compound	space group	system	experiment	functional	remark	result
BaO6PbZr2	Pmm2	uniaxial strain ∥ [001]: +1.5%	-	DFT (r2SCAN)	-	calculated direct gap E_g,dir 4.265 eV
Mn	I4/mmm	-	Mn (γ): ordered moment = 2.4 μB (for Mn, antiferromagnetic)	WC	-	density of electronic states g(E) within roughly 0.4 eV on either side of the Fermi level 1.283 states/eV per atom; maximum local spin moment 1.776 μ_B
O6SnSr2Zr	I4/m	at 6 GPa	-	rigid-ion Morse (force field)	-	cell volume per atom 13.3 Å³/atom
Bi2Se3	Pnma	-	Bi2Se3 (R-3m): hole mass = 0.12 m_e	r²SCAN+rVV10	doubtful	m_h* (harmonic average over directions) 0.549 m_e
Ag3AuCu2Sn2	Pm	+3% equibiaxial strain in (010)	-	PBE+D3	-	density of electronic states g(E) within roughly 0.2 eV on either side of the Fermi level 0.263 states/eV per atom
Hf2TiS3Se3	-	sheet, on the lattice of Hf2ZrS3Se3	-	DFT (PBEsol)	-	calculated direct gap E_g,dir 0.344 eV
ordered In0.25Al0.75As	Amm2	-1% equibiaxial strain in (010)	-	PBE0@PBE	-	calculated bandgap energy 2.51 eV
Mg4SnSiO8	P3m1	-	-	DFT (LDA)	-	electron effective mass 0.42 m_e
CN4Si2	Aea2	+2.4% equibiaxial strain in (001)	-	HSE06@PBE	-	calculated direct gap E_g,dir 5.784 eV
Cd2IP	R3m	-0.75% equibiaxial strain in (0001)	-	DFT (PBEsol)	without LO-TO splitting	highest-frequency Γ mode without LO–TO splitting 300 1/cm
AlInO6Sc2	P-6m2	-	-	SevenNet-0 (machine-learned potential)	-	elastic stiffness constant C44 77.55 GPa; Poisson's ratio from the Hill-averaged bulk and shear moduli 0.328; longitudinal sound velocity v_l (polycrystalline) 7.565 km s⁻¹; aggregate shear-wave velocity V_S 3.830 km s⁻¹; elastic Debye temperature θ_D 557.6 K
ordered Ga0.75Al0.25N	Pm	-	Ga0.75Al0.25N (alloy, amorphous): optical gap = 4.1 eV (film, from transmission cutoff near 300 nm, UV-visible transmission)	GW (G0W0 from PBE)	-	calculated bandgap energy 3.67 eV
GeMg4O12Si2Sn	P1	-	-	DFT (PBEsol)	-	electron effective mass 0.47 m_e
TaNbP2	P-6m2	at 8 GPa	-	r²SCAN+rVV10	without LO-TO splitting	highest-frequency Γ mode without LO–TO splitting 425 1/cm
FK	-	2D slab	-	DFT (r2SCAN)	-	ionisation energy 6.30 eV
GeSi2	Cm	uniaxial strain ∥ [010]: +0.8%	-	DFT (PBEsol)	-	calculated bandgap energy 0.22 eV
C2GeTa	P63mc	-	-	DFT (LDA)	-	density of electronic states g(E) within roughly 0.4 eV on either side of the Fermi level 0.301 states/eV per atom
Co2Mo	Fd-3m	-	-	DFT (PBEsol)	doubtful: it includes the strain energy of another functional's geometry	heat of formation 0.01 eV per atom
CoPt2Ni3	Cm	+0.8% biaxial strain in the (100) plane	-	MACE-MPA-0 (machine-learned potential)	-	cell volume per atom 12.9 Å³/atom
C5Nb2V2W	R-3m	-	-	DFT (LDA)	-	density of electronic states g(E) within roughly 0.2 eV on either side of the Fermi level 0.517 states/eV per atom
AuLi2Sb	F-43m	at the lattice parameters of Li2AgSb	-	DFT (PBEsol)	-	density of electronic states g(E) within roughly 0.2 eV on either side of the Fermi level 0.084 states/eV per atom
NbO5V	Cm	+2.4% equibiaxial strain in (010)	-	DFT (PBEsol)	-	total energy per atom referenced to zero strain 8.146 meV per atom; average of the two in-plane principal stresses (tension taken as positive) 4.119 GPa
Co3PtS2Si	R-3m	-	-	MACE-MPA-0 (machine-learned potential)	-	heat of formation -0.12 eV per atom
CaF2-type CoSi2	-	uniaxial strain ∥ [111]: +2%	unstrained CoSi2 (Fm-3m): volume = 12.87 Å³/atom (diffraction)	DFT (PBE)	-	cell volume per atom 12.9 Å³/atom